First-principles data

(110)-oriented orthorhombic ordered NiGe0.5Si0.5 surface (Pmm2, orthorhombic), 6.9 Å thick film | DFT-PBE | work function Φ: 4.70 eV
tetragonal hafnium carbide (HfC) (I4/mmm, tetragonal), S_C, biaxial ε_∥ = +1% on (001), doping level 1/16 | SevenNet-0 (machine-learned potential) | substitution energy E_sub: -1.11 eV
(110)-oriented chalcopyrite cadmium germanium arsenide surface, 6.4 Å thick film | hybrid DFT (HSE06) | ionization potential (IP): 5.55 eV
hexagonal Mo3InTe3 (P6_3/m, hexagonal) | DFT-PBEsol | lowest optical phonon frequency at Γ (imaginary shown as negative): -349.1 cm-1
magnesium silicide (Mg2Si), thin film exposing the (111) face, roughly 15 Å in thickness, outermost Mg sites occupied by Be | DFT-PBEsol | electron affinity (EA): 4.58 eV
hexagonal dichromium nitride, O_N (site 1 of 2), substitution level 1/9 | DFT (LDA) | density of states N(E) averaged over approximately E_F ± 0.4 eV: 1.051 states/eV per atom
(11-20)-oriented rhombohedral PdAu surface (R-3m, rhombohedral), 5.7 Å thick film | DFT-PBE (remark: doubtful) | density of states N(E) averaged over approximately E_F ± 0.2 eV: 1.034 states/eV per atom
MgV2O6 (C2/m), (110) surface, 6.4 Å film | DFT (r2SCAN) | surface energy: 0.66 J m-2
ordered BiSbSe0.5Te2.5, neutral Te_Bi in a sheet, 20 atoms/cell | DFT-PBEsol (remark: doubtful) | work function Φ: 4.57 eV
(110)-oriented orthorhombic ordered W0.5Mo0.5Si2 surface (Cmme, orthorhombic), 7.8 Å thick film | DFT (r2SCAN) | calculated band-gap energy: 0.00 eV
2H-WTe2 (P63/mmc), sheet, 4 layers | rev-vdW-DF2 | ionization potential (IP): 4.88 eV
NaLiAl2S4 (P3m1), (11-20) surface, 9.6 Å film | DFT-PBEsol | electron affinity (EA): 3.54 eV
(110)-oriented tetragonal FePt2Ni surface (P4/mmm, tetragonal), 7.7 Å thick film | DFT-PBE | density of states N(E) averaged over approximately E_F ± 0.2 eV: 1.319 states/eV per atom | spin polarisation in the vicinity of the Fermi level: -50.26 % | largest local spin magnetic moment μ_spin: 3.171 Bohr magnetons
rhombohedral ordered Zn0.5Cd0.5CO3 (R-3, rhombohedral), neutral Vac_C, 40-atom supercell, referenced to the pure elements | DFT (r2SCAN) (remark: doubtful) | E_f: 10.03 eV
monoclinic Rh2Al9 (P2_1/c, monoclinic) | SevenNet-0 (machine-learned potential) | volume: 16.3 A^3/atom [experiment: volume = 16.11 Å³/atom (diffraction)]
monoclinic Cd3SeTe2 (Cm, monoclinic), Bi_Se, substitution level 1/5 | hybrid DFT (HSE06) | calculated largest gap near E_F: 0.416 eV | calculated gap between the highest occupied and lowest unoccupied levels: 0.248 eV | largest local spin magnetic moment μ_spin: 0.250 Bohr magnetons
(110)-oriented rock-salt aluminum nitride surface, 21.5 Å thick film | DFT (r2SCAN) | surface energy: 3.55 J m-2
monoclinic HfSn2S5Se (Cm, monoclinic), two-dimensional crystal, 1-layer | r²SCAN+D3(BJ) | m_h* (harmonic average over directions): 0.384 m_0
tetragonal TiMoC (I-4m2, tetragonal) | DFT (LDA) | density of states N(E) averaged over approximately E_F ± 0.2 eV: 0.599 states/eV per atom
Ta2TiCN2 (Pm), B substituting for C, 25% B | DFT (r2SCAN) | density of states N(E) averaged over approximately E_F ± 0.4 eV: 0.380 states/eV per atom
HfTiSe4 (P-3m1), neutral H interstitial, 24-atom cell, from the pure elements | PET-OMat-S (machine-learned potential) (remark: doubtful: it includes the strain energy of another functional's geometry) | E_f: 0.57 eV
trigonal TaPtSe4 (P-3m1, trigonal) | DFT (LDA) | density of states N(E) averaged over approximately E_F ± 0.4 eV: 0.344 states/eV per atom
NaSbO2 (C2/c) | HSE06@PBE | calculated largest gap near E_F: 2.268 eV | calculated gap between the highest occupied and lowest unoccupied levels: 2.268 eV
antiperovskite Sr3SnO (Pm-3m, cubic) | hybrid DFT (HSE06) | calculated band-gap energy: 0.21 eV
monoclinic In6Te4SeS (Cm, monoclinic) | DFT (r2SCAN) (remark: doubtful: it includes the strain energy of another functional's geometry) | ΔE_mix vs. Cm In6Se5S and Cm In6Te5S: 4.734 meV per atom
monoclinic ordered Hf0.25Zr0.25Ti0.5S2 (Pm, monoclinic), Ta_Ti (site 1 of 2), substitution level 1/4 | hybrid DFT (HSE06) (remark: doubtful) | total spin magnetic moment of the cell: 0.500 Bohr magnetons | largest local spin magnetic moment μ_spin: 0.463 Bohr magnetons
trigonal CaInAl2As (P3m1, trigonal) | PET-OMat-S (machine-learned potential) | volume: 24.5 A^3/atom
CdO (F-43m), (110) surface, 10.6 Å film | DFT-PBE | electron affinity (EA): 5.24 eV
(010)-oriented α-calcium hydride surface, 5.4 Å thick film | HSE06@PBE | ionization potential (IP): 5.16 eV
3C-silicon carbide (F-43m, cubic), neutral Si_C, 54-atom supercell, Si-rich conditions | SevenNet-l3i5 (machine-learned potential) | E_f: 2.34 eV
(110)-oriented full-Heusler MnNi2Sb surface, 4.2 Å thick film | r²SCAN+rVV10 | work function Φ: 4.38 eV
CsVBr3 (P63/mmc), (11-20) surface, 7.5 Å film | DFT-PBEsol (remark: not the ground state) | surface energy: 0.14 J m-2